DFT results

## NaCl-type SrS, +3% uniaxial strain along [001]
LAK results
direction-averaged hole mass m$_h$ (harmonic mean): 0.614 mₑ
strain-induced change in total energy: 7.572 meV per atom
applied uniaxial stress (σ > 0 for tension): 2.904 GPa

## intermetallic Ta$_3$Mo$_5$ [Pmmm, #47]
MACE-MPA-0 (machine-learned potential) results
cell volume per atom: 16.6 A^3/atom

## strontium titanium oxide SrTiO$_3$ [P4mm, #99], at 1.5 GPa
PBEsol results
remark: doubtful
frequency of the lowest Γ-point optical mode (negative values denote imaginary frequencies): 22.32 cm^-1

## YSc2In3N6 [I4mm]
PBEsol results
theoretical energy gap: 0.53 eV

## rock-salt ZnO [Fm-3m]
r2SCAN results
remark: doubtful
bulk modulus B: 188 GPa
measured: bulk modulus 194 GPa (powder, 300 K, high-pressure X-ray diffraction)

## cesium silver gallium chloride Cs$_2$AgGaCl$_6$ [P4/mmm, #123], at 4 GPa
PBEsol results
cell volume per atom: 24.0 A^3/atom

## potassium thallium iodide KTlI$_2$ [P-3m1, #164]
r2SCAN results
stiffness matrix element C13: 11.26 GPa
stiffness matrix element C33: 22.82 GPa
stiffness matrix element C44: 10.41 GPa
Hill-averaged Poisson ratio: 0.319
longitudinal sound speed in the polycrystalline material: 2.170 km/s
S-wave velocity of the polycrystalline material: 1.120 km/s

## Mg2GeSiO6 [R3], -0.5% biaxial strain in the (0001) plane
r2SCAN results
direction-averaged hole mass m$_h$ (harmonic mean): 2.056 mₑ

## ordered Si$_{0.5}$Ge$_{0.5}$ [Pmma, #51]
GFN1-xTB (tight binding) results
remark: without LO-TO splitting
maximum zone-center phonon frequency (no LO-TO splitting): 432 cm^-1
measured: Si0.5Ge0.5 (diamond-type random alloy, Fd-3m): highest zone-centre phonon 490 cm⁻¹ (film, 300 K, Raman scattering)

## TaNbVN3 [Pm]
MACE-MPA-0 (machine-learned potential) results
modulus of rigidity (Hill average): 131.0 GPa
Young's modulus (Voigt–Reuss–Hill average): 346.0 GPa
Hill-averaged Poisson ratio: 0.321
longitudinal sound speed in the polycrystalline material: 7.092 km/s
S-wave velocity of the polycrystalline material: 3.643 km/s
Debye temperature derived from elastic moduli: 558.5 K

## scandium indium nitride Sc$_2$InN$_3$ [I4/mmm, #139], +0.75% uniaxial strain along [110]
r2SCAN results
strain-induced change in total energy: 0.537 meV per atom
applied uniaxial stress (σ > 0 for tension): 2.120 GPa

## ordered Mg$_{0.5}$Zn$_{0.5}$Ga$_2$O$_4$ [F-43m, #216]
PBEsol+D3(BJ) results
remark: doubtful: it includes the strain energy of another functional's geometry
ΔH$_f$: -2.09 eV per atom

## ordered PbHf$_{0.5}$Zr$_{0.5}$O$_3$ [P4/mmm, #123]
PBE results
remark: doubtful
direction-averaged hole mass m$_h$ (harmonic mean): 0.473 mₑ

## ordered MoS$_{0.5}$SeTe$_{0.5}$ [P3m1, #156]
PBE0@PBE results
theoretical energy gap: 1.57 eV

## ordered Mg$_{0.5}$Cd$_{0.5}$Se$_{0.75}$Te$_{0.25}$ [P3m1, #156]
LDA results
remark: doubtful: it includes the strain energy of another functional's geometry
ΔH$_f$: -0.76 eV per atom

## intermetallic CoFeNi$_2$ [P4mm, #99], +1% uniaxial strain along [001]
PBE results
theoretical energy gap: 0.00 eV

## barium zirconium tantalum oxide Ba$_2$ZrTaO$_6$ [P4/mmm, #123], -2% uniaxial strain along [100]
RPBE results
theoretical energy gap: 0.00 eV

## CrVO$_4$-III, -1.5% uniaxial strain along [001], other dimensions held
HSE06 results
net spin moment: 0.50 Bohr magnetons per atom

## rhombohedral Ag4 As1 Br1 [R-3m]
PBEsol results
D$_{calc}$: 7.603 g/cm^3
average nearest-neighbor distance ⟨d$_{NN}$⟩: 2.628 Å
unit-cell parameter a: 4.509 Å
unit cell dimension c: 21.82 Å
average nearest-neighbor distance at the 2-coordinate Br site: 2.825 Å

## titanium tin tantalum selenide TiSnTaSe$_6$, free-standing 2D crystal, on the lattice of TiSnTaS6
PBEsol results
theoretical energy gap: 0.00 eV

## intermetallic Ca$_6$AuMg [C2/m, #12]
PBE results
D$_{calc}$: 2.757 g/cm^3
average nearest-neighbor distance ⟨d$_{NN}$⟩: 3.180 Å
unit-cell parameter a: 12.43 Å
b-axis lattice constant: 5.800 Å
unit cell dimension c: 8.148 Å
lattice parameter β (conventional cell): 108.8 degrees

## lithium lanthanum vanadium oxide LiLaVO$_4$ [P4/nmm, #129], no spin
HSE06 results
theoretical energy gap: 0.00 eV

## titanium bismuth ruthenium oxide TiBiRu$_2$O$_6$ [R3, #146]
PBEsol results
ΔH$_f$: -1.42 eV per atom

## molybdenum selenide MoSe$_2$, free-standing 2D crystal
GLLB-SC results
theoretical energy gap: 1.99 eV

## antifluorite Be$_2$Si, +1% biaxial strain in the (001) plane
r2SCAN results
theoretical energy gap: 0.00 eV

## Sb$_2$Se$_2$Te, free-standing 2D crystal, -3% biaxial strain in its plane
SevenNet-0 (machine-learned potential) results
remark: without LO-TO splitting
maximum zone-center phonon frequency (no LO-TO splitting): 187 cm^-1

## Hf3Mo2CrN6 [P3m1], -2% uniaxial strain along [11-20]
PBEsol results
remark: not the ground state
unit-cell parameter a: 2.947 Å
unit cell dimension c: 16.82 Å
D$_{calc}$: 11.46 g/cm^3
average nearest-neighbor distance ⟨d$_{NN}$⟩: 2.173 Å
shortest Hf–neighbor distance in the first coordination shell: 2.226 Å
largest Hf–ligand distance in the first coordination shell: 2.269 Å

## ruthenium cobalt nickel silicide RuCo$_2$NiSi$_8$ [R3m, #160]
GFN1-xTB (tight binding) results
cell volume per atom: 14.6 A^3/atom

## aluminum hafnium zirconium carbide Al$_4$HfZrC$_5$ [R3m, #160]
SevenNet-l3i5 (machine-learned potential) results
remark: without LO-TO splitting
maximum zone-center phonon frequency (no LO-TO splitting): 758 cm^-1

## Ga5AlP5As [Cm]
LDA results
shortest Al–neighbor distance in the first coordination shell: 2.372 Å
largest Al–ligand distance in the first coordination shell: 2.485 Å

## In$_3$BP$_4$ [P-43m, #215]
PBE+D3 results
direction-averaged hole mass m$_h$ (harmonic mean): 0.485 mₑ

## SnGeO4 [P21/c]
revPBE results
remark: doubtful: it includes the strain energy of another functional's geometry
ΔH$_f$: -1.42 eV per atom